Simulation summary

vdW-DF gives FeNiZn2 (space group P4/mmm) a mean atomic volume of 13.0 Å3/atom.
PBEsol gives Ga4AlAs3Sb2 (space group R3m) a mean atomic volume of 25.0 Å3/atom.
rVV10 predicts that Ti2HfS6 (space group #162) (-0.5% (0001) biaxial strain) has a mean atomic volume of 20.5 Å3/atom.
MACE-MPA-0 (machine-learned potential) predicts that Mo2Ru3Ag3 (space group Amm2) has a mean atomic volume of 15.7 Å3/atom.
HISS gives GaCuRhCa2 (space group #44) (at 0.5 GPa) a mean atomic volume of 20.9 Å3/atom.
MS-PBEl predicts that YScTi (space group I4mm) has a mean atomic volume of 25.1 Å3/atom.
HSE06 predicts that AuLaBaS2Se (space group #63) has a mean atomic volume of 27.5 Å3/atom.
BLYP predicts that ordered Hf0.75Ti0.25N (space group #47) has a mean atomic volume of 11.6 Å3/atom.
r2SCAN predicts that BiNiIn2AgSb (space group #5) has a mean atomic volume of 22.0 Å3/atom.
PET-OMat-S (machine-learned potential) predicts that CsKNaSb (space group P-3m1) has a mean atomic volume of 43.5 Å3/atom.
r2SCAN gives δ-SnAu (uniaxial [1-100] strain of +1%) a mean atomic volume of 23.0 Å3/atom. In the lab, unstrained SnAu (P63/mmc) shows a volume of 22.35 Å³/atom (diffraction).
r2SCAN predicts that AlGa2In2N5 (space group #160) has a mean atomic volume of 12.8 Å3/atom.
OFR2 predicts that infinite-layer SrCuO2 (space group P4/mmm) has a mean atomic volume of 13.1 Å3/atom.
AM05 gives Ti2MoAl (space group Fm-3m) a mean atomic volume of 15.6 Å3/atom.
PBEsol gives Al2Ga2In2SbAs5 (space group #1) a mean atomic volume of 25.4 Å3/atom.
r2SCAN gives Cs2TeCl4I2 (space group #139) (at 1.5 GPa) a mean atomic volume of 34.4 Å3/atom.
AM05 gives Pd6GeSi2 (space group #174) a mean atomic volume of 14.1 Å3/atom.
PET-OMat-S (machine-learned potential) gives Al3NiLa (space group #107) a mean atomic volume of 19.3 Å3/atom.
PET-OMAD-S (machine-learned potential) predicts that hafnium oxide (space group #60) has a mean atomic volume of 12.0 Å3/atom. As measured, HfO2 (P21/c) has a volume of 11.53 Å³/atom (diffraction).
HSE06 predicts that NbHfCN (space group R3m) has a mean atomic volume of 11.4 Å3/atom.
PBEsol gives Na2Y2S2TeSe (space group #38) a mean atomic volume of 24.5 Å3/atom.
r2SCAN+SOC gives Ni2Ga2Sn (space group P-3m1) (-4.5% biaxial strain in the (0001) plane) a mean atomic volume of 14.5 Å3/atom.
r2SCAN+rVV10 gives Mn2Fr2Br5Cl (space group #38) (remark: not the ground state) a mean atomic volume of 32.1 Å3/atom.
HSE12s predicts that Ba4ZnCd (space group Cmmm) has a mean atomic volume of 47.0 Å3/atom.
LDA predicts that Sc3BSn (space group #221) has a mean atomic volume of 18.8 Å3/atom. In the lab, it shows a volume of 19.10 Å³/atom (diffraction).
PET-OMAD-S (machine-learned potential) gives TaW2Nb (space group F-43m) a mean atomic volume of 16.5 Å3/atom.
HSE06 gives LaLi2NaP2 (space group #164) a mean atomic volume of 19.0 Å3/atom.
r2SCAN predicts that Al2BaTe4 (space group #66) has a mean atomic volume of 36.2 Å3/atom. In the lab, Al2BaTe4 (P4/nbm) shows a volume of 34.77 Å³/atom (diffraction).
LDA gives MgGeN2 (space group P63/mmc) a mean atomic volume of 13.5 Å3/atom.
r2SCAN+rVV10 gives SnMo2S5Se (space group Cm) a mean atomic volume of 20.8 Å3/atom.
r2SCAN predicts that SnZr5 (space group #65) has a mean atomic volume of 22.7 Å3/atom.
HISS gives ZnCuYMg (space group #216) a mean atomic volume of 19.3 Å3/atom.